Calculated properties

* Y2Sc2InN5 (R3m, no. 160), neutral scandium antisite on the yttrium site (site 1 of 2), 30-atom cell: AM05 computed largest spacing between adjacent energy levels near the Fermi level 0.554 eV, computed energy gap between occupied and unoccupied states 0.554 eV
* Al2Ru (Fm-3m), (110) surface, 4.1 Å film: optB88-vdW electronic density of states near the Fermi level (within about 0.2 eV) 0.438 states/eV per atom
* GeBi2Te4 (R-3m, no. 166), neutral oxygen interstitial, 28-atom cell, from the pure elements: SevenNet-0 (machine-learned potential) (remark: doubtful: it includes the strain energy of another functional's geometry) formation energy -0.22 eV
* Na4H3F(110) surface (P4/mmm, no. 123), 12.0 Å film: LDA (remark: doubtful: it includes the strain energy of another functional's geometry) surface energy γ 0.43 J/m²
* cobalt monoboride(010) surface (Pnma, no. 62), 7.6 Å film: MACE-MPA-0 (machine-learned potential) surface energy γ 2.59 J/m²
* Mg2Si (Fm-3m), (110) surface, 11.2 Å film: BLYP electron affinity (EA) 3.39 eV
* MgSnAs2 (R3m), (11-20) surface, 8.7 Å film: PBE ionization potential (IP) 5.08 eV
* Cu2TlInSe4 (I-4, no. 82), zinc incorporated on the copper sublattice (site 2 of 2), 1 in 8: PBEsol (remark: doubtful: it includes the strain energy of another functional's geometry) substitution energy -0.62 eV
* CsCl-type IrAl: PBE (remark: doubtful) electronic density of states near the Fermi level (within about 0.4 eV) 0.253 states/eV per atom
* InH2F (P4/mmm), O substituting for F, 1 in 8: r2SCAN electronic density of states near the Fermi level (within about 0.4 eV) 0.116 states/eV per atom
* K6Si2O7 (P2_1/c, no. 14), fluorine incorporated on the oxygen sublattice (site 3 of 4), 1 in 14: r2SCAN+D3(BJ) (remark: doubtful: it includes the strain energy of another functional's geometry) substitution energy 1.63 eV
* InGa2Sb3 (Cm), (010) surface, 20.2 Å film: r2SCAN ionization potential (IP) 4.67 eV
* W2NbReS8, two-dimensional crystal: PBE (remark: doubtful: it includes the strain energy of another functional's geometry) mixing enthalpy ΔH_mix with respect to WReS4 and WNbS4 in the same 2D structure -126.0 meV atom⁻¹
* Bi3SbS2Te4 (Cm), sheet, 1 layer: r2SCAN+D4 (remark: doubtful) ionization potential (IP) 5.45 eV
* copper(I) gallium oxide (R3m, no. 160), two-dimensional crystal, 2 layers: rev-vdW-DF2 mean nearest-neighbour (NN) spacing 1.901 Å, vertical height h between the lowest and highest atoms 20.16 Å, average layer spacing d_avg 11.36 Å
* CrNbSe4 (Pmn2_1, no. 31): LDA (remark: doubtful: it includes the strain energy of another functional's geometry) ΔHf -0.60 eV/atom
* 1T-HfS2 (P-3m1), sheet, 4 layers: optB86b-vdW cleavage energy Ecl 0.38 J/m²
* MgCdZn2S4 (R3m, no. 160): PET-OMAD-S (machine-learned potential) shear modulus (VRH average) 23.13 GPa, Young's modulus (Voigt–Reuss–Hill average) 62.04 GPa, C11 96.82 GPa, C12 49.66 GPa, C13 44.87 GPa, C33 115.5 GPa
* CaCd2C3N6 (C2/m, no. 12): rev-vdW-DF2 electron effective mass m* 0.71 m₀
* corundum-type diindium trioxide(0001) surface (R-3c, no. 167), 7.3 Å film: PBE electron affinity (EA) 5.00 eV; vs experimental value: In2O3 (Ia-3): electron affinity = 4.45 eV
* MnCoGe(11-20) surface (P6_3/mmc, no. 194), 6.0 Å film: PBEsol mean nearest-neighbour (NN) spacing 2.405 Å, slab thickness between the outermost nuclei 4.380 Å, minimum nearest-neighbour distance 2.328 Å
* CoSbS (P213), (001) surface, 8.8 Å film: revPBE computed Eg 0.18 eV; vs experimental value: bulk CoSbS (Pbca): band gap = 0.62 eV (single crystal, 10 K, absorption edge in optical conductivity)
* ordered Sn0.5Ge0.5Te(11-20) surface (R3m, no. 160), 8.6 Å film: PBE electron affinity (EA) 3.75 eV
* Hf4TiN5 (I4/mmm): LDA electronic density of states near the Fermi level (within about 0.4 eV) 0.337 states/eV per atom
* Be3La2As2P2 (Amm2): PET-MAD-S 1.6 (machine-learned potential) atomic volume 23.1 Å³/atom
* BaCa3Zn2N4 (Amm2, no. 38): LDA Ca2ZnN2–Ba2ZnN2 mixing energy (I4/mmm endmembers as reference) 98.90 meV atom⁻¹
* β-Ge3N4 (P63/m): PBE (remark: doubtful: it includes the strain energy of another functional's geometry) ΔHf 0.02 eV/atom; vs experimental value: Ge3N4 (phase not stated): formation enthalpy = -63 kJ/mol, or -0.0933 eV/atom
* ZrSnS2Se2 (P2/m, no. 10), two-dimensional crystal, 1 layer: PBE+D3(BJ) (remark: doubtful) WF 6.15 eV
* SnGeSTe (R3m, no. 160): r2SCAN computed Eg 0.21 eV
* HgCd2STe2 (P3m1, no. 156), iodine incorporated on the tellurium sublattice (next to 1 Cd and 3 Hg), 1 in 8: LDA (remark: doubtful: it includes the strain energy of another functional's geometry) substitution energy -0.09 eV
* TiGeSi2C2Sn2 (P3m1, no. 156): HSE06 largest atomic spin magnetic moment 1.366 μB
* Li2TaNbO6 (R3, no. 146), neutral niobium antisite on the lithium site (site 2 of 2), 40-atom cell: PBEsol average outward breathing displacement of the defect's nearest neighbours -0.010 Å, largest host-atom relaxation distance 0.121 Å